Calculated properties

HISS gives Cd₄PTe₂I (Pmn2₁) a band gap calculated with HISS of 2.07 eV and a theoretical difference between the lowest direct and fundamental band gaps (E_dir − Eg) in HISS of 0.00 eV.
TASK predicts that corundum-type lutetium(III) sulfide has a theoretical Eg,dir^TASK − Eg,fund^TASK of 0.36 eV.
DFT-r2SCAN gives Hf2TiSiO8 (I-4) (remark: without LO-TO splitting) a highest phonon wavenumber at q = 0 (without LO–TO splitting) of 870 1/cm.
DFT-r2SCAN predicts that RbK₃Ta₄O₁₂ (P4/mmm) has a high-frequency dielectric constant ε∞ (r2SCAN) of 4.87.
DFT-r2SCAN predicts that cubic Laves phase LuCo2 (Fd-3m) has a mean atomic volume of 14.6 A^3/atom. As measured, it has a volume of 15.06 Å³/atom (diffraction).
DFT-r2SCAN predicts that the (010) surface of NiPtP4 (P21/c) (no spin) has an E_surf of 1.35 J m⁻².
r2SCAN+rVV10 predicts that GaHfN₂ (P3m1) has a total magnetic moment per atom of 0.00 Bohr magnetons per atom.
DFT-r2SCAN predicts that Sr₂C₁₂HF (P6̄m2) has an enthalpy of formation of -0.49 eV atom⁻¹.
DFT-HSE06 gives InAsS₃ (Cmc2₁) a theoretical smallest direct band-gap energy Eg,dir of 2.06 eV.
DFT-HSE06 gives LaSbSe (P4/nmm) a theoretical band gap of 0.00 eV.
PBEsol, with HSE06's band energies gives CuAlTeSe (I2₁2₁2₁) (carriers: electrons) a best-axis electron mobility from a full-matrix-element calculation of 1600 cm²/Vs, an n-type weighted mobility μn(md*/m0)^(3/2) of 100 cm²/Vs, an electron momentum scattering time of 160 fs, a magnitude of the Seebeck coefficient at an electron concentration of 10¹⁸ cm⁻³ in that model of 220 μV K⁻¹, a share of electron resistivity from LA and TA phonon scattering (nearest 5%) of 5 % and a conduction-band density-of-states mass from the HSE06 band structure of 0.17 m_e.
DFT-r2SCAN predicts that SrPtH₄ (C2/c) has a high-frequency dielectric constant ε∞ (r2SCAN) of 4.94.
DFT-r2SCAN gives Zr₅C₄O (R3̄m) an enthalpy of formation of -1.39 eV atom⁻¹.
DFT-r2SCAN predicts that Cu₂AgSi₃P₃S₃ (P31m) has a density ρ of 3.80 g/cm³, an energy relative to competing phases of 53 meV/atom and an energy of cohesion of 4.00 eV atom⁻¹.
DFT-r2SCAN predicts that DyScHfRu₃ (P4mm) has an electrical resistivity of a square nanowire 8 nm wide at 300 K (r2SCAN) of 13.0 uOhm cm.
DFT-r2SCAN predicts that PaAuGe (Pnma) has a mean atomic volume of 20.9 A^3/atom.
r2SCAN, from the optical spectrum gives Y₄Sn₂Se₅ (Immm) (wavelength: 555, thickness: 200) a free-carrier plasma frequency ωp of 2.51 eV.
DFT-HSE06 predicts that Cu₄Mg₂HfTiO₈ (C2) has a theoretical band gap of 2.98 eV.
DFT-PBEsol predicts that TaNiB2 (C2/m) has a modulus of rigidity of 190 GPa and an elastic modulus (E) of 469 GPa.
DFT-r2SCAN predicts that Sn₃Ge (Pmc2₁) has a density ρ of 5.56 g/cm³, an energy relative to competing phases of 45 meV/atom and a D(EF) of 0.03 per eV per atom.
DFT-r2SCAN predicts that Sc3SnB (Pm-3m) has an incompressibility of 88 GPa.
DFT-HSE06 predicts that Ge₂N₃H (P3̄) has a theoretical smallest direct band-gap energy Eg,dir of 4.10 eV.
DFT-r2SCAN predicts that OsTc₃N₂ (P6₃/mmc) has an incompressibility of 383 GPa.
DFT-r2SCAN gives a (210) slab of Au₂Hg₃ (P4₁32) a work function of 4.44 eV.